Calculated properties

ordered Sc<sub>0.6</sub>In<sub>0.4</sub>N (Immm, orthorhombic) by r2SCAN -> unit-cell edge length a 3.246 Å, lattice parameter b 4.579 Å, lattice parameter c 16.10 Å, density 6.032 g cm⁻³, average nearest-neighbor distance 2.262 Å, separation of the closest pair of atoms 2.235 Å
WN (P6<sub>3</sub>mc, hexagonal), Ti<sub>W</sub> center, x_Ti = 12.5% by PBEsol -> unit-cell edge length a 2.934 Å, lattice parameter c 6.252 Å, ⟨d<sub>NN</sub>⟩ (dopant site, 4-fold coordination) 2.025 Å, volume change per atom 0.478 %
ordered Hf<sub>0.25</sub>Ti<sub>0.75</sub>Si (Pm, monoclinic), Zr<sub>Hf</sub> center, on 1 of 4 sublattice sites by PBE -> unit-cell edge length a 5.085 Å, lattice parameter b 3.679 Å, lattice parameter c 6.652 Å, ⟨d<sub>NN</sub>⟩ (dopant site, 7-fold coordination) 2.714 Å, volume change per atom 0.252 %
ordered Hg<sub>0.4</sub>Zn<sub>0.6</sub>S (Cm, monoclinic), N<sub>S</sub> center (site 2 of 5), on 1 of 15 sublattice sites by r2SCAN -> unit-cell edge length a 6.696 Å, lattice parameter b 3.865 Å, lattice parameter c 16.50 Å, ⟨d<sub>NN</sub>⟩ (dopant site, 4-fold coordination) 1.965 Å, volume change per atom -3.736 %
ThSi2-type BaGe2 (I41/amd) by PBEsol -> unit-cell edge length a 4.732 Å, lattice parameter c 14.64 Å, density 5.724 g cm⁻³, average nearest-neighbor distance 2.772 Å, average distance d<sub>avg</sub> from Ge to the 3 nearest atoms 2.589 Å; vs lab value: a = 4.769, c = 14.737 Å (diffraction), density 5.6 g/cm³ (alpha-ThSi2 type, high-pressure phase, measured density)
AlCo<sub>4</sub>SiO<sub>8</sub> (I-4m2, tetragonal) by PBE -> unit-cell edge length a 5.810 Å, lattice parameter c 8.214 Å
ZnCa<sub>2</sub>Ge<sub>3</sub>H<sub>2</sub> (Pm, monoclinic), Li<sub>Ca</sub> center (site 1 of 2), on 1 of 8 sublattice sites by PBE -> unit-cell edge length a 4.871 Å, lattice parameter b 4.070 Å, lattice parameter c 7.222 Å, ⟨d<sub>NN</sub>⟩ (dopant site, 3-fold coordination) 2.466 Å, volume change per atom 0.141 %
Si3C (P-1) by r2SCAN -> unit-cell edge length a 3.421 Å, lattice parameter b 6.049 Å, lattice parameter c 6.151 Å
Zn5Se4Te (Cm) by LDA -> unit-cell edge length a 6.939 Å, lattice parameter b 4.007 Å, lattice parameter c 16.51 Å
orthorhombic Sb<sub>2</sub>Se<sub>3</sub>, Si<sub>Sb</sub> center (5-fold site), x_Si = 6.25% by rev-vdW-DF2 -> unit-cell edge length a 11.89 Å, lattice parameter b 3.995 Å, lattice parameter c 11.44 Å, ⟨d<sub>NN</sub>⟩ (dopant site, 5-fold coordination) 2.657 Å, volume change per atom -0.762 %
ordered Ge<sub>0.25</sub>Si<sub>0.75</sub> (Pmm2, orthorhombic), Ga<sub>Si</sub> center (site 6 of 6), x_Ga = 11.1% by PBEsol -> unit-cell edge length a 3.868 Å, lattice parameter b 11.63 Å, lattice parameter c 5.579 Å
ZrTiO4 (Pmc21) by PBEsol -> unit-cell edge length a 3.854 Å, lattice parameter b 9.362 Å, lattice parameter c 6.126 Å, density 3.052 g cm⁻³, average nearest-neighbor distance 1.894 Å, separation of the closest pair of atoms 1.782 Å; vs lab value: ZrTiO4 (orthorhombic, Pbcn): density 5.15 g/cm³ (theoretical density from unit cell)